LaIn3 (Pm-3m): calculated and measured properties

### Band gap
| source | value | notes |
|---|---|---|
| r2SCAN+SOC | 0.00 eV | calculated |
| PW91 | 0.00 eV | calculated |
| DFT-LDA | 0.00 eV | calculated |
| rSCAN | 0.00 eV | calculated |
| PBEsol+D3(BJ) | 0.00 eV | calculated |
| rev-vdW-DF2 | 0.00 eV | calculated |
| r2SCAN meta-GGA | 0.00 eV | calculated |
| GGA-PBE | 0.00 eV | calculated |
| GGA-PBEsol | 0.00 eV | calculated |
| WC | 0.00 eV | calculated |
| PBE+D3(BJ) | 0.00 eV | calculated |
| LDA+U | 0.00 eV | calculated |
| vdW-DF-C09 | 0.00 eV | calculated |
| revPBE | 0.00 eV | calculated |
| lab | 0 eV | a metal, no gap |

### Lattice constant a
| source | value | notes |
|---|---|---|
| revTPSS | 4.701 Å | calculated |
| r2SCAN0 | 4.754 Å | calculated |
| LAK | 4.887 Å | calculated |
| GGA-PBE | 4.796 Å | calculated |
| r2SCAN meta-GGA | 4.767 Å | calculated |
| r2SCAN+D4 | 4.748 Å | calculated |
| GGA-PBEsol | 4.704 Å | calculated |
| RPBE | 4.854 Å | calculated |
| r2SCANh | 4.76 Å | calculated |
| revPBE | 4.838 Å | calculated |
| DFT-LDA | 4.656 Å | calculated |
| vdW-DF3-opt2 | 4.747 Å | calculated |
| PBE0 | 4.76 Å | calculated |
| HSE06 hybrid DFT | 4.767 Å | calculated |
| lab | 4.739 Å | - |
| lab | 4.732 Å | - |

### Electron-phonon coupling
| source | value | notes |
|---|---|---|
| r2SCAN meta-GGA | 0.58 | calculated |
| linear response in PBEsol | 0.48 | calculated |
| GGA-PBEsol | 0.475 | calculated |
| linear response in r2SCAN | 0.58 | calculated |
| lab | 0.44 | by McMillan's formula, from Tc and heat capacity |

### Superconducting temperature
| source | value | notes |
|---|---|---|
| isotropic Eliashberg theory in PBEsol | 0.6 K | calculated |
| anisotropic Eliashberg theory in PBEsol | 0.6 K | calculated |
| r2SCAN, by Allen and Dynes formula | 1.6 K | calculated |
| r2SCAN meta-GGA | 1.4 K | calculated |
| isotropic Eliashberg theory in r2SCAN | 1.4 K | calculated |
| r2SCAN, by McMillan's formula | 1.5 K | calculated |
| anisotropic Eliashberg theory in r2SCAN | 1.5 K | calculated |
| lab | 0.71 K | L1_2 |
| lab | 0.7 K | L1_2 |

### Debye temperature
| source | value | notes |
|---|---|---|
| HSE06 hybrid DFT | 223 K | calculated |
| GGA-PBE | 213.9 K | calculated |
| BLYP | 177 K | calculated |
| BEEF-vdW | 207 K | calculated |
| r2SCAN+D3 | 227 K | calculated |
| CHGNet 0.3.0 (machine-learned potential) | 75.52 K | calculated |
| revPBE | 203 K | calculated |
| r2SCAN meta-GGA | 220 K | calculated |
| PBE0 | 236 K | calculated |
| GGA-PBEsol | 231.2 K | calculated |
| vdW-DF2 | 174 K | calculated |
| PBE+D3 | 222.6 K | calculated |
| MS2 | 225 K | calculated |
| optB88-vdW | 208 K | calculated |
| lab | 170 K | AuCu3 type, calorimetric, fit to heat capacity over 7-300 K |

### Formation energy
| source | value | notes |
|---|---|---|
| r2SCANh | -0.624 eV/atom | calculated |
| BEEF-vdW | -0.467 eV/atom | calculated |
| PBE0 | -0.601 eV/atom | calculated |
| HSE06 hybrid DFT | -0.58 eV/atom | calculated |
| GGA-PBEsol | -0.526 eV/atom | calculated |
| GGA-PBE | -0.49 eV/atom | calculated |
| optB86b-vdW | -0.51 eV/atom | calculated |
| PBE+D3 | -0.515 eV/atom | calculated |
| PET-OMat-S (machine-learned potential) | -0.508 eV/atom | calculated |
| r2SCAN meta-GGA | -0.589 eV/atom | calculated |
| r2SCAN+D4 | -0.595 eV/atom | calculated |
| DFT-LDA | -0.546 eV/atom | calculated |
| r2SCAN+rVV10 | -0.599 eV/atom | calculated |
| vdW-DF2 | -0.393 eV/atom | calculated |
| lab | -49.94 kcal/mol, or -0.5414 eV/atom | formation enthalpy, AuCu3 type, 298 K, DTA |
| lab | -209 kJ/mol, or -0.542 eV/atom | formation enthalpy, AuCu3 type, 298 K, calorimetry |

### Resistivity at 300 K
| source | value | notes |
|---|---|---|
| GGA-PBEsol | 15.91 μΩ cm | calculated |
| r2SCAN meta-GGA | 17.6 μΩ cm | calculated |
| lab | 15.7 μΩ cm | AuCu3 type, single crystal, 300 K, four-probe dc |